| Crystal | Space group | Case | Functional | Result | lab value |
|---|---|---|---|---|---|
| chalcostibite copper antimony disulphide | Pnma | lattice parameters and atomic positions from r2SCAN+rVV10 | G0W0@HSE06 | calculated least direct gap 1.82 eV | smallest direct gap = 1.6 eV (300 K, optical absorption) |
| cuprous thiocyanate (CuSCN) | Pbca | based on the r2SCAN crystal structure | G0W0@r2SCAN | calculated least direct gap 4.02 eV | CuSCN (rhombohedral beta-CuSCN, R3m): smallest direct gap = 3.84 eV (film, UV-vis absorption) |
| alpha-strontium monouranate | - | - | GW (G0W0@r2SCAN) | calculated least direct gap 3.52 eV; quasiparticle weight at valence top 0.72; quasiparticle weight at conduction bottom 0.68; calculated band gap with spin-orbit coupling 3.07 eV; calculated least direct gap with spin-orbit coupling 3.30 eV | - |
| CuGaCl₄ | P4̄2c | - | GW (G0W0@r2SCAN) | calculated least direct gap 4.56 eV; calculated band gap with spin-orbit coupling 4.48 eV; calculated least direct gap with spin-orbit coupling 4.50 eV | - |
| RbCeCdSe3 | Cmcm | - | hybrid DFT (HSE06) | calculated least direct gap 3.00 eV | - |
| SrCuAs | P6₃/mmc | - | GW (G0W0@HSE06) | calculated least direct gap 1.15 eV; calculated band gap with spin-orbit coupling 0.80 eV; calculated least direct gap with spin-orbit coupling 1.11 eV | - |
| CaNiO₃ | P6₃mc | - | GW (G0W0@r2SCAN) | calculated least direct gap 3.00 eV | - |
| stannite-type Cu₂CdGeTe₄ | - | - | GW (G0W0@HSE06) | calculated least direct gap 0.92 eV | - |
| Sr₆Ge₂N | P2₁/c | - | DFT (r2SCAN) | calculated least direct gap 0.85 eV | - |
| spinel FeCr2S4 | Fd-3m | - | hybrid DFT (HSE06) | calculated least direct gap 1.98 eV | - |
| SrIrF₆ | R3̄ | - | GW (G0W0@r2SCAN) | calculated least direct gap 3.15 eV; quasiparticle weight at valence top 0.68; quasiparticle weight at conduction bottom 0.67 | - |
| BST 50/50 (BaSrTi₂O₆) | Fm3̄m | based on the r2SCAN crystal structure | evGW0 | calculated least direct gap 3.66 eV | BaSrTi2O6 (alloy, Pm-3m): smallest direct gap = 3.96 eV (film, optical transmittance) |
| aragonite-type lanthanum orthoborate | - | - | GW (G0W0@r2SCAN) | calculated least direct gap 7.56 eV; calculated band gap with spin-orbit coupling 7.52 eV; calculated least direct gap with spin-orbit coupling 7.56 eV | - |
| K₃Y₃NpS₈ | R3̄m | - | r2SCAN+rVV10 | calculated least direct gap 1.62 eV | - |
| RbAg2SbS4 | P3221 | on the r2SCAN+rVV10 structure | G0W0@HSE06 | calculated least direct gap 2.51 eV | - |
| Ca₂La₂N₃ | C2/m | - | hybrid DFT (HSE06) | calculated least direct gap 0.73 eV | - |
| wurtzite-stannite Cu₂MgSiS₄ | - | based on the r2SCAN crystal structure | G0W0@r2SCAN | calculated least direct gap 3.22 eV | band gap = 3.2 eV (orthorhombic) |
| Cu₂In₂SeS₃ | C2 | - | GW (G0W0@HSE06) | calculated least direct gap 1.35 eV; calculated band gap with spin-orbit coupling 1.35 eV; calculated least direct gap with spin-orbit coupling 1.35 eV | CuInS1.5Se0.5 (alloy, I-42d): band gap = 1.3 eV (film, spray pyrolysis); CuInSe0.5S1.5 (alloy, I-42d): band gap = 1.33 eV (film, 295 K, optical transmission) |
| Rb₃Ag₂CuCl₈ | C2/m | - | hybrid DFT (HSE06) | calculated least direct gap 1.12 eV; calculated band gap with spin-orbit coupling 1.06 eV | - |
| Pb₂V₂O₅(SeO₃)₂ | P1̄ | based on the r2SCAN crystal structure | G0W0@r2SCAN | calculated least direct gap 4.06 eV | - |
| chalcopyrite silver indium disulfide | I4̄2d | based on the r2SCAN crystal structure | G0W0@r2SCAN | calculated least direct gap 1.71 eV | band gap = 1.91 eV (chalcopyrite, 300 K, direct, unpolarised light, photoconductivity) |
| BaAg2GeS4 | I-42m | - | GW (G0W0@r2SCAN) | calculated least direct gap 2.65 eV; calculated band gap with spin-orbit coupling 1.98 eV; calculated least direct gap with spin-orbit coupling 2.65 eV | band gap = 2.12 eV (tetragonal) |
| Sr3Cu2Sc2O5S2 | I4/mmm | on the r2SCAN structure | G0W0@HSE06 | calculated least direct gap 3.66 eV | band gap = 3.14 eV (undoped) |
| ordered Cd₀.₇₅Zn₀.₂₅O | Pmn2₁ | - | GW (G0W0@HSE06) | calculated least direct gap 2.08 eV; calculated band gap with spin-orbit coupling 2.06 eV; calculated least direct gap with spin-orbit coupling 2.06 eV | Cd0.75Zn0.25O (alloy, Fm-3m): optical gap = 2.8 eV |